First-principles data

| Formula | Symmetry | System | Theory | Calculated smallest direct gap [eV] | experiment |
|---|---|---|---|---|---|
| Pb2SnGeF8 | P4mm | - | PBE0@PBE | 5.253 | - |
| ordered Mg0.5Cd0.5Ge0.5Si0.5O3 | R3 | - | PBE0@PBE | 5.814 | - |
| barium hydride chloride | P6_3/mmc | - | DFT (PBEsol) | 3.307 | - |
| BaZnC2O6 | R-3m | - | DFT (PBEsol) | 3.101 | - |
| WSSe | R3m | - | GW (G0W0 from PBE) | 2.268 | WSSe (alloy, P63/mmc): optical gap = 1.77 eV (1 layer, micro-photoluminescence peak) |
| Lu2CdS4 thiospinel | - | - | HSE06@PBE | 2.088 | band gap = 2.5 eV (powder, 300 K, optical) |
| Hg4SbB3O10 | Cm | - | HSE06@PBE | 2.985 | - |
| Na2PtO2 | Immm | +1.5% [001] uniaxial strain, lateral dimensions fixed | DFT (PBE) | 1.895 | - |
| ordered In0.5Al0.5N | P3m1 | +1% [0001] uniaxial strain, lateral dimensions fixed | HSE06@PBE | 1.955 | In0.5Al0.5N (alloy, wurtzite, P63mc): optical gap = 2.56 eV (film, sputtered on sapphire, degenerate n-type 10^20-10^21 cm-3, Burstein-Moss shifted) |
| ordered In0.25Ga0.75N | Cm | - | DFT (PBE) | 1.035 | In0.25Ga0.75N (alloy, wurtzite, P63mc): band gap = 2.71 eV (film, spectroscopic ellipsometry) |
| LaYAl2O6 | I-42m | under an applied pressure of 8 GPa | r2SCAN meta-GGA | 4.244 | - |
| LaSc2S4I | P4/mmm | under uniaxial strain of -2% in the [100] direction | DFT (PBE) | 0.755 | - |
| ordered Sn0.5Si0.5O2 | Cmmm | under uniaxial strain of +1% in the [100] direction | r2SCAN meta-GGA | 2.891 | - |
| ordered Hf0.5Zr0.5O2 | Cmmm | under uniaxial strain of +3% in the [100] direction | GW (G0W0 from LDA) | 5.324 | - |
| ZnGeO2 | Pnma | - | HSE06@PBE | 2.143 | - |
| CdMg3SeTe3 | Pmm2 | - | HSE06 hybrid DFT | 2.584 | - |